Calculated properties

At the r2SCAN level, the (0001) surface of Co3Ru in P63/mmc (4.0 Å film) (remark: doubtful) shows a work function Φ of 4.85 eV. At the LDA level, TaNbC2 in R-3m shows an average DOS within approximately ±0.2 eV of the Fermi level of 0.335 states/eV per atom and a Fermi-surface average of vF of 7.559 10⁵ m/s. According to r2SCAN, As1 S2 Se1 Tl3 in No. 8 has a volume per atom of 28.6 Å³/atom. According to PBE, ε-iron monosilicide has a calculated electronic band gap of 0.16 eV. When it is measured, the band gap is 0.06 eV (cubic, single crystal, electrical resistivity). According to PET-OMat-S (machine-learned potential), the (100) surface of TiGaSb in Fdd2 (5.3 Å film) has an E_surf of 0.61 J/m^2. At the r2SCAN level, C1 Ge5 Si5 Sn1 in No. 6 shows a volumetric mass density of 4.332 g/cm3, a mean nearest-neighbour distance of 2.251 Å, a unit cell dimension a of 6.706 Å, a lattice parameter b of 3.843 Å, a c-axis lattice parameter of 9.433 Å and a β (conventional cell) of 90.27 degrees. According to r²SCAN+D3(BJ), a 2D sheet of Bi1 Sb1 Se1 Te2 in No. 11 (number of layers: 2) has a cleavage energy Ecl of 0.31 J/m^2. At the PBE level, wurtzite magnesium telluride(11-20) in No. 186 (film thickness 6.9 Å) shows an E_surf of 0.31 J/m^2. According to PET-MAD-S 1.6 (machine-learned potential), Mg1 Te4 Zn3 in No. 186 has a mixing enthalpy with respect to P63mc MgTe and P63mc ZnTe of 10.25 meV/atom. According to HSE06, O6 Se2 Si1(010) in No. 14 (film thickness 6.5 Å) has a calculated direct band gap of 3.799 eV. According to RPBE, Ag1 Co1 in No. 123 has a net magnetization of 0.89 Bohr magnetons per atom. At the PBE level, a neutral missing Ge atom (V_Ge) (site 1 of 4) in Ge7 Si4 Sn3 in No. 119 (pure-element reservoirs, 28-atom supercell) (remark: doubtful) shows a defect formation enthalpy ΔHf of 2.50 eV. According to rev-vdW-DF2, AuBr (aurous bromide) in No. 138 has a volume per atom of 27.5 Å³/atom. Experimentally, it has a volume of 28.02 Å³/atom (diffraction). According to r²SCAN+D3(BJ), a Zn-for-Cu substitution (Zn_Cu) (site 1 of 2) in Cu4 Ga3 In1 O8 in No. 10 (1 out of 8) has a substitution energy E_sub of 0.40 eV. According to PBEsol, a neutral missing Mo atom (V_Mo) in hexagonal moly disilicide (27 atoms per supercell) has a calculated ε(lowest unoccupied) − ε(highest occupied) of 0.000 eV. At the PBEsol level, the (100) surface of GaSb in I-4m2 (16.6 Å film) shows a calculated electronic band gap of 0.00 eV. As measured, bulk GaSb (sphalerite, F-43m) has a band gap of 0.72 eV. According to r2SCAN, an As-for-Se substitution (As_Se) in a sheet of NbSe2 (niobium(IV) selenide) (doped with 12.5% arsenic) has an average DOS within approximately ±0.4 eV of the Fermi level of 0.663 states/eV per atom. According to PBEsol, the (110) surface of wilkmanite (trinickel tetraselenide) in No. 12 (film thickness 3.5 Å) has a calculated electronic band gap of 0.00 eV. In the lab, bulk Ni3Se4 (C2/m) shows a band gap of 0 eV (metallic, no gap). According to HSE06@PBE, theta-aluminum(III) oxide(110) (film thickness 5.7 Å) has an ionization potential of 8.50 eV. According to PBEsol, O4 Sn3 Zn1 in No. 221 has an E_f of -0.88 eV/atom. According to LDA, the (100) surface of PtZnAl4 in I422 (12.3 Å film) has a work function Φ of 4.44 eV. According to WC, Ni4Pt2Si3 in Amm2 has an average DOS within approximately ±0.4 eV of the Fermi level of 0.268 states/eV per atom. At the PBE level, B1 Ga1 Sb2(11-20) in No. 160 (film thickness 8.1 Å) shows a mean nearest-neighbour distance of 2.368 Å, a distance between the top and bottom atomic planes of the slab of 7.256 Å and a minimum interatomic distance of 2.251 Å. According to PBE, MnP-type nickel monosilicide in No. 62 has an E_f of -0.47 eV/atom. In the lab, NiSi (Pnma) shows a formation enthalpy of -89.6 kJ/mol (298 K). According to PBE, C1 O1 Tl2(11-20) in No. 156 (film thickness 3.8 Å) has a conduction band minimum below the vacuum level of 5.09 eV. According to HSE06@PBE, the (010) surface of SnSi2N4 in P21/m (6.1 Å film) has a calculated electronic band gap of 1.82 eV. At the PBEsol level, Li1 Sc1(100) in No. 129 (film thickness 6.4 Å) shows a work function Φ of 2.99 eV. According to MS2, a neutral Sn interstitial (Sn_i) in Ge1 S1 Se1 Sn1 in No. 160 (pure-element reservoirs, 28-atom supercell) (remark: doubtful: it includes the strain energy of another functional's geometry) has a defect formation enthalpy ΔHf of 1.92 eV. At the PET-OMat-S (machine-learned potential) level, Cs1 K1 Te3 in No. 36 shows an E_f of -0.73 eV/atom. According to r2SCAN, an As-for-O substitution (As_O) (3-fold site) in ZrGeO4 (zirconium orthogermanate) in No. 22 (1 in every 20, with +1.5% equibiaxial strain parallel to (110) in the ordered crystal's frame) has a cell spin magnetic moment of 1 μB and a highest spin moment of any atom of 0.342 μB. At the HSEsol level, HfGeO4 (hafnium germanate) in No. 13 shows a calculated direct band gap of 5.278 eV. At the PBE level, ScAlO3 (scandium orthoaluminate) in No. 161 shows a calculated maximum bandgap in the neighbourhood of the Fermi energy of 4.673 eV and a calculated ε(lowest unoccupied) − ε(highest occupied) of 4.673 eV.